First-principles data

pyrochlore ytterbium dititanate by DFT (PBEsol) → G_iso 98.8 GPa, orientation-averaged Young's modulus 252 GPa, isotropic Poisson's ratio 0.277, C11 332 GPa, C12 117 GPa, C13 117 GPa
C14 TiCr2 (space group P6_3/mmc, No. 194) by revPBE → G_iso 71.3 GPa, orientation-averaged Young's modulus 190 GPa, isotropic Poisson's ratio 0.333, C11 303 GPa, C12 131 GPa, C13 138 GPa
hexagonal chromium(I) hydride by DFT (PBEsol) → G_iso 174 GPa, orientation-averaged Young's modulus 430 GPa, isotropic Poisson's ratio 0.235, C11 472 GPa, C12 182 GPa, C13 155 GPa
diamond-cubic germanium by hybrid DFT (HSE06) → G_iso 56.1 GPa, orientation-averaged Young's modulus 134 GPa, isotropic Poisson's ratio 0.195, C11 128 GPa, C12 45.5 GPa, C13 45.5 GPa [experimental value: shear modulus 56.4 GPa (isotropic-solid value), Young's modulus 131.6 GPa (isotropic aggregate from single-crystal elastic constants), Poisson's ratio 0.28, C11 129.2 GPa (single crystal, 273 K, high purity), C12 49.23 GPa]
B1 rubidium iodide by rev-vdW-DF2 → G_iso 5.68 GPa, orientation-averaged Young's modulus 14.7 GPa, isotropic Poisson's ratio 0.292, C11 31.0 GPa, C12 2.1 GPa, C13 2.1 GPa [experimental value: shear modulus 5.03 GPa, Young's modulus 13 GPa (polycrystal, 298 K), Poisson's ratio 0.304 (NaCl structure, polycrystal, 298 K, Voigt-Reuss-Hill average of single-crystal constants, from single-crystal elastic constants), C11 25.56 GPa (cubic, single crystal, 300 K), C12 3.6 GPa]
Ni3V2O8 (space group Cmce) by HSEsol → G_iso 75.2 GPa, orientation-averaged Young's modulus 194 GPa, isotropic Poisson's ratio 0.288, C11 243 GPa, C12 103 GPa, C13 97.6 GPa
CuAs2O4 (space group P42/mbc) by revPBE+D3 → G_iso 9.57 GPa, orientation-averaged Young's modulus 26.3 GPa, isotropic Poisson's ratio 0.376, C11 35.0 GPa, C12 32.5 GPa, C13 18.7 GPa
chalcopyrite copper thiogallate (space group I-42d, No. 122) by optB86b-vdW → G_iso 35.2 GPa, orientation-averaged Young's modulus 92.1 GPa, isotropic Poisson's ratio 0.310, C11 109 GPa, C12 65.8 GPa, C13 66.9 GPa
alpha-elemental iron by revPBE → G_iso 76.6 GPa, orientation-averaged Young's modulus 201 GPa, isotropic Poisson's ratio 0.314, C11 260 GPa, C12 140 GPa, C13 140 GPa [experimental value: shear modulus 80 GPa (α, 298 K), Young's modulus 210 GPa (α, 293 K), Poisson's ratio 0.28 (α, bcc), C11 228 GPa (single crystal, 298 K, adiabatic), C12 141 GPa (α, single crystal)]
cubic dimagnesium germanide by HSE06+D3 → G_iso 53.4 GPa, orientation-averaged Young's modulus 124 GPa, isotropic Poisson's ratio 0.162, C11 132 GPa, C12 26.1 GPa, C13 26.1 GPa [experimental value: shear modulus 46.8 GPa (Voigt average from measured stiffnesses), C11 117.9 GPa, C12 23 GPa (sound velocities)]
MgAgAs-type hafnium nickel stannide by r²SCANh → G_iso 89.9 GPa, orientation-averaged Young's modulus 223 GPa, isotropic Poisson's ratio 0.239, C11 273 GPa, C12 76.4 GPa, C13 76.4 GPa [experimental value: shear modulus 65.9 GPa (half-Heusler, isotropic polycrystal, printed as c44, RUS), Young's modulus 161.1 GPa (half-Heusler, polycrystal, RUS), Poisson's ratio 0.223 (half-Heusler, polycrystal, hot-pressed)]
NaCl-type lanthanum monosulphide by RPBE → G_iso 37.7 GPa, orientation-averaged Young's modulus 96.7 GPa, isotropic Poisson's ratio 0.283, C11 174 GPa, C12 24.5 GPa, C13 24.5 GPa
K2Ca(CO3)2 (space group R-3m, No. 166) by vdW-DF2 → G_iso 23.2 GPa, orientation-averaged Young's modulus 60.4 GPa, isotropic Poisson's ratio 0.302, C11 122 GPa, C12 39.8 GPa, C13 30.1 GPa
lacunar spinel GaV4S8 (space group F-43m, No. 216) by r²SCAN0 → G_iso 40.6 GPa, orientation-averaged Young's modulus 101 GPa, isotropic Poisson's ratio 0.242
pyrochlore-type lanthanum zirconium oxide by RPBE → G_iso 78.7 GPa, orientation-averaged Young's modulus 200 GPa, isotropic Poisson's ratio 0.272, C11 251 GPa, C12 94.0 GPa, C13 94.0 GPa [experimental value: shear modulus 94.2 GPa (pyrochlore, ceramic, 298 K, fully dense value, ultrasonic pulse-echo), Young's modulus 239 GPa (powder), Poisson's ratio 0.268 (pyrochlore, 298 K, ultrasonic pulse-echo)]
α-scandium by vdW-DF2 → G_iso 30.5 GPa, orientation-averaged Young's modulus 77.0 GPa, isotropic Poisson's ratio 0.261, C11 97.1 GPa, C12 37.0 GPa, C13 29.3 GPa [experimental value: shear modulus 29.1 GPa (α, close-packed hexagonal, 300 K), Young's modulus 75.2 GPa (298 K), Poisson's ratio 0.279 (polycrystal, 295 K), C11 99.3 GPa (295 K, measured values compiled by Hearmon), C12 44.8 GPa (single crystal, 300 K), C13 29.5 GPa (single crystal, 300 K)]
post-perovskite calcium iridate by DFT (LDA) → G_iso 76.8 GPa, orientation-averaged Young's modulus 203 GPa, isotropic Poisson's ratio 0.324, C11 412 GPa, C12 114 GPa, C13 91.7 GPa
Pb4FeSb6S14 (space group P2_1/c, No. 14) by r²SCAN+D4 → G_iso 16.7 GPa, orientation-averaged Young's modulus 43.1 GPa, isotropic Poisson's ratio 0.291, C11 51.4 GPa, C12 20.8 GPa, C13 30.2 GPa
zincblende copper monobromide by optB86b-vdW → G_iso 10.1 GPa, orientation-averaged Young's modulus 28.4 GPa, isotropic Poisson's ratio 0.404, C11 56.1 GPa, C12 45.4 GPa, C13 45.4 GPa [experimental value: C11 43.5 GPa, C12 34.9 GPa]
GdPdBi (space group F-43m) by DFT (PBEsol) → G_iso 40.1 GPa, orientation-averaged Young's modulus 104 GPa, isotropic Poisson's ratio 0.299, C11 141 GPa, C12 59.0 GPa, C13 59.0 GPa [experimental value: Young's modulus 102 GPa (half-Heusler, polycrystal, spark plasma sintered, PEM)]
AlB2-type scandium diboride by vdW-DF2 → G_iso 176 GPa, orientation-averaged Young's modulus 398 GPa, isotropic Poisson's ratio 0.129, C11 457 GPa, C12 52.2 GPa, C13 62.3 GPa [experimental value: Young's modulus 480 GPa (experiment quoted from Levchenko et al.)]
hcp elemental magnesium (space group P6_3/mmc, No. 194) by vdW-DF3-opt2 → G_iso 17.3 GPa, orientation-averaged Young's modulus 44.7 GPa, isotropic Poisson's ratio 0.290, C11 60.4 GPa, C12 27.5 GPa, C13 20.9 GPa [experimental value: shear modulus 17 GPa (hcp), Young's modulus 45 GPa (hcp, 298 K), Poisson's ratio 0.29 (isotropic), C11 59.7 GPa (hcp, single crystal, 298 K), C12 25.7 GPa (single crystal), C13 21.7 GPa (single crystal, 298 K, adiabatic, ultrasonic pulse)]
α-NbO2 (space group I41/a) by HSEsol → G_iso 101 GPa, orientation-averaged Young's modulus 269 GPa, isotropic Poisson's ratio 0.328, C11 460 GPa, C12 106 GPa, C13 194 GPa [experimental value: shear modulus 97.19 GPa (tetragonal, 296 K, Hill average from single-crystal constants, ultrasonic pulse), Poisson's ratio 0.318 (tetragonal, 298 K, Hill average from single-crystal constants, ultrasonic pulse), C11 433 GPa (low-temperature phase (distorted rutile), at low temperature), C12 93 GPa (single crystal, 293 K), C13 171 GPa (low-temperature phase (distorted rutile), at low temperature)]
rocksalt columbium carbide (space group Fm-3m, No. 225) by LAK → G_iso 211 GPa, orientation-averaged Young's modulus 513 GPa, isotropic Poisson's ratio 0.216, C11 653 GPa, C12 125 GPa, C13 125 GPa [experimental value: shear modulus 167 GPa (average shear modulus), Young's modulus 580 GPa, Poisson's ratio 0.21 (fcc), C11 620 GPa (rock salt, single crystal), C12 200 GPa (rock salt, single crystal)]
C15 HfV2 by DFT (r2SCAN) → G_iso 35.3 GPa, orientation-averaged Young's modulus 96.2 GPa, C11 153 GPa, C12 81.6 GPa, C13 107 GPa, C33 196 GPa [experimental value: C11 128 GPa (Laves C15, 200 K), C12 102 GPa (Laves C15, 200 K)]
tetragonal tungsten monoboride by RPBE → G_iso 196 GPa, orientation-averaged Young's modulus 492 GPa, isotropic Poisson's ratio 0.253, C11 541 GPa, C12 227 GPa, C13 226 GPa [experimental value: WB (β, orthorhombic Bf CrB-type, Cmcm): Young's modulus 608 GPa]
CaFeSi2O6 (space group C2/c, No. 15) by PBE+U → G_iso 40.5 GPa, orientation-averaged Young's modulus 106 GPa, isotropic Poisson's ratio 0.314, C11 178 GPa, C12 70.6 GPa, C13 54.4 GPa [experimental value: shear modulus 61 GPa (hedenbergite)]
cubic rubidium tetrahydridoborate (space group F-43m, No. 216) by revPBE → G_iso 5.60 GPa, orientation-averaged Young's modulus 13.9 GPa, isotropic Poisson's ratio 0.240, C11 17.7 GPa, C12 4.5 GPa, C13 4.5 GPa
B4C (tetraboron carbide) (space group Cm, No. 8) by revTPSS → G_iso 197 GPa, orientation-averaged Young's modulus 466 GPa, isotropic Poisson's ratio 0.179 [experimental value: B4C (R-3m): shear modulus 200 GPa, Young's modulus 441 GPa (ceramic, hot pressed), Poisson's ratio 0.18]
CsTi3Bi5 (space group P6/mmm, No. 191) by r²SCAN+rVV10 → G_iso 17.6 GPa, orientation-averaged Young's modulus 44.5 GPa, isotropic Poisson's ratio 0.267, C11 89.5 GPa, C12 38.8 GPa, C13 15.4 GPa
RhSb3 (rhodium triantimonide) (space group Im-3, No. 204) by DFT (r2SCAN) → G_iso 59.7 GPa, isotropic Poisson's ratio 0.246, C12 49.7 GPa, C13 49.7 GPa, C44 52.6 GPa, C66 52.6 GPa
mullite-type Bi2Ga4O9 by B3LYP → G_iso 55.5 GPa, orientation-averaged Young's modulus 139 GPa, isotropic Poisson's ratio 0.256, C11 141 GPa, C12 66.8 GPa, C13 52.0 GPa